Simulation summary

AmS2 in P21/m / r2SCAN (remark: not the ground state) / V/N 21 Å3/atom
PbCu2O2 in I41/amd / r2SCAN / formation energy -0.7 eV/atom
Na2MgSnSSe3 in Cm / LDA / m_e* 0.23 mₑ
AgC6F5 in Cmcm / DD-r2SCANH / computed min. direct gap 6.269 eV
Zr2C in Pnma / PBEsol / formation energy -0.7 eV/atom
BaAgTeF in P4/nmm / SevenNet-l3i5 (machine-learned potential) / V/N 26 Å3/atom
BaInVF6 in P3m1, moments aligned ↑↑↓ / r2SCAN / net magnetization 0.1 Bohr magnetons per atom
UFe4C4 in I4/m / PBEsol / a-axis lattice constant 7.607 Å / lattice parameter c 3.035 Å / volumetric mass density 9.633 g/cm^3 / mean NN distance 1.927 Å
Sn3As4 in P-43m, at 2 GPa / PBEsol / hole eff. mass (directional harmonic avg.) 0.326 mₑ
FrKNaBi in P-3m1, same cell size and shape as FrKNaSb / PBEsol / bulk modulus K 14 GPa
PbVO3 in P21/m, spins ferromagnetic / r2SCAN / V/N 15 Å3/atom; vs experiment: PbVO3 (P4mm): volume = 13.45 Å³/atom (90 K, diffraction)
FePt6Au in I4/mmm / MACE-MPA-0 (machine-learned potential) / arithmetic mean of the Voigt and Reuss shear moduli 67.74 GPa / isotropic Young's modulus in the Voigt–Reuss–Hill (VRH) scheme 184.6 GPa / frequency of the highest optical mode at Γ in the computed cell 190.5 cm-1 / Poisson's ratio (Voigt–Reuss–Hill average) 0.363 / polycrystalline longitudinal sound velocity 4.074 km/s / v_t (polycrystal) 1.891 km/s
NiAs-type AlAs / HSEsol+SOC / V/N 18 Å3/atom; vs experiment: AlAs (F-43m): volume = 22.67 Å³/atom (diffraction)
AsSeBr in P3m1 / r2SCAN+D3(BJ) / V/N 26 Å3/atom
Rh7Au in Fm-3m / LDA / electronic DOS in a window of about ±0.2 eV centered on the Fermi energy 1.526 states/eV per atom / arithmetic mean of the Voigt and Reuss shear moduli 140.3 GPa / isotropic Young's modulus in the Voigt–Reuss–Hill (VRH) scheme 363.9 GPa / elastic modulus C11 429.6 GPa / elastic modulus C12 233.1 GPa / elastic modulus C44 178.1 GPa
guanajuatite (Bi2Se3) / GFN1-xTB (tight binding) (remark: doubtful: it relaxed to a cell whose proportions differ from the given one's by over 8%) / V/N 25 Å3/atom; vs experiment: volume = 28.11 Å³/atom (diffraction)
Be2BO3H in R-3c, -3% equibiaxial strain in (0001) / HSE06 / m_e* 1.22 mₑ
Cd4SSe3 in Amm2 / PBEsol / hole eff. mass (directional harmonic avg.) 0.160 mₑ
Au3Cu2 in R-3m, same cell size and shape as Pd3Cu2 / LDA / electronic DOS in a window of about ±0.2 eV centered on the Fermi energy 0.285 states/eV per atom
LiAgSr2Te2F2 in P-4m2 / LDA / V/N 21 Å3/atom
CrMnSb2O8 in Cmmm, +1.5% shear strain between [010] and [100] / PBEsol / net magnetization 0.6 Bohr magnetons per atom
W3Si2 in P4/mbm / r2SCAN / electronic DOS in a window of about ±0.2 eV centered on the Fermi energy 0.529 states/eV per atom / arithmetic mean of the Voigt and Reuss shear moduli 98.27 GPa / isotropic Young's modulus in the Voigt–Reuss–Hill (VRH) scheme 263.0 GPa / elastic modulus C11 363.0 GPa / elastic modulus C12 248.2 GPa / elastic modulus C13 217.0 GPa
YAuPb in P63/mmc / SevenNet-0 (machine-learned potential) (remark: doubtful: it relaxed to a cell whose proportions differ from the given one's by over 8%) / softest optical mode frequency at q = 0 (negative if unstable) -46.05 cm-1
MnN in I4/mmm, -1% equibiaxial strain in (001) / HSE06 / net magnetization 0.0 Bohr magnetons per atom